VSiGe (P3_112)
functional: PET-OMat-S (machine-learned potential)
formation energy per atom: -0.28 eV per atom

V2WS4Se2 (P3m1)
functional: HSE06+D3(BJ)
remark: doubtful: it includes the strain energy of another functional's geometry
formation energy per atom: -0.92 eV per atom

VO (P6_3mc)
functional: LDA
remark: doubtful: it includes the strain energy of another functional's geometry
formation energy per atom: -2.00 eV per atom
expt.: VO (Fm-3m): formation enthalpy -431 kJ/mol (298 K)

AgAuCu3In (P-3m1), P-3m1 order with 0% unlike pairs
functional: HSE
remark: doubtful: it includes the strain energy of another functional's geometry
formation energy per atom: -0.03 eV per atom

MnCaCl6 (R-3)
functional: WC
remark: doubtful: it includes the strain energy of another functional's geometry
formation energy per atom: -1.41 eV per atom

MoPbO4 (I4_1/amd)
functional: GGA-PBEsol
formation energy per atom: -1.85 eV per atom
expt.: MoPbO4 (wulfenite, I41/a): formation enthalpy -1051.9 kJ/mol (298.15 K)

CoRuV6 (Pm-3)
functional: vdW-DF-C09
remark: doubtful: it includes the strain energy of another functional's geometry
formation energy per atom: -0.24 eV per atom

Sb4Te2S (R-3m)
functional: PET-OMat-S+D3(BJ) (machine-learned potential)
remark: doubtful: it relaxed to a cell whose proportions differ from the given one's by over 8%
formation energy per atom: -0.13 eV per atom

MnFe5Ni2 (P42/mmc)
functional: SOGGA
remark: doubtful: it includes the strain energy of another functional's geometry
formation energy per atom: 0.15 eV per atom

Co12Mo2WTi (P-6m2)
functional: PET-OMat-S (machine-learned potential)
formation energy per atom: -0.13 eV per atom

Ge8H24N6NiO4 (P-1)
functional: r²SCAN+rVV10
formation energy per atom: -0.08 eV per atom

Ti2V2C3 (R3m)
functional: MACE-MPA-0 (machine-learned potential)
formation energy per atom: -0.62 eV per atom

Nb2WMoCo8 (P3m1)
functional: optB88-vdW
remark: doubtful: it includes the strain energy of another functional's geometry
formation energy per atom: -0.09 eV per atom

Ag5Pt3 (Cmmm)
functional: HSE
remark: doubtful: it includes the strain energy of another functional's geometry
formation energy per atom: 0.00 eV per atom

TaS2 (Fmm2), relaxed from Cmm2
functional: PET-OMat-S (machine-learned potential)
remark: doubtful: it includes the strain energy of another functional's geometry
formation energy per atom: -1.05 eV per atom
expt.: TaS2 (P63/mmc): formation enthalpy -1.223 eV/atom (powder, Kubaschewski's thermochemical tables)

ReSnTeS2Se (Cm)
functional: rVV10
formation energy per atom: -0.28 eV per atom

SnSb4Se7 (P-3m1)
functional: rev-vdW-DF2
formation energy per atom: -0.31 eV per atom

Cu2ZnGeS4 (Aem2)
functional: PET-MAD-S 1.6 (machine-learned potential)
formation energy per atom: -0.59 eV per atom

ZrCuF6 (P-1)
functional: SevenNet-l3i5 (machine-learned potential)
formation energy per atom: -2.89 eV per atom

C11H15CuCl2N2O2 (P1)
functional: rVV10
remark: doubtful: the cell isn't fully relaxed
formation energy per atom: -0.28 eV per atom

In3NP2 (P3m1)
functional: r²SCAN
formation energy per atom: -0.12 eV per atom

Sr4CoNi3Ga8 (Cm)
functional: GGA-PBEsol
formation energy per atom: -0.45 eV per atom

AuFe4Nb5 (P4/mmm)
functional: GGA-PBEsol
formation energy per atom: -0.07 eV per atom

cubic TiS2
functional: WC
formation energy per atom: -1.54 eV per atom
expt.: TiS2 (A (low-temperature solid), P-3m1): formation enthalpy -407.1 kJ/mol (298 K)

K3AlF6 (I4/m)
functional: PBEsol+D3(BJ)
formation energy per atom: -3.22 eV per atom
expt.: K3AlF6 (I41/a): formation enthalpy -3330 kJ/mol (298 K, thermochemical tables)

Ag8In (I4/mmm)
functional: HSE
formation energy per atom: -0.04 eV per atom

GeZrO3 (R3m)
functional: r²SCAN
remark: doubtful: two programs disagree under PBEsol
formation energy per atom: -2.66 eV per atom

Ca2SiTe4 (Imma), Imma-ordered, unlike-pair fraction 46%
functional: MACE-MPA-0 (machine-learned potential)
formation energy per atom: -0.68 eV per atom

Ag2Al2S3Te (C2)
functional: PET-MAD-S 1.6 (machine-learned potential)
formation energy per atom: -0.79 eV per atom

Pd3IrY2 (R-3m)
functional: LDA
remark: doubtful: it includes the strain energy of another functional's geometry
formation energy per atom: -0.76 eV per atom

TaMoIrRh (Pmmm)
functional: rev-vdW-DF2
formation energy per atom: -0.42 eV per atom

Pt7Ta6 (R-3m)
functional: HSE
formation energy per atom: -0.55 eV per atom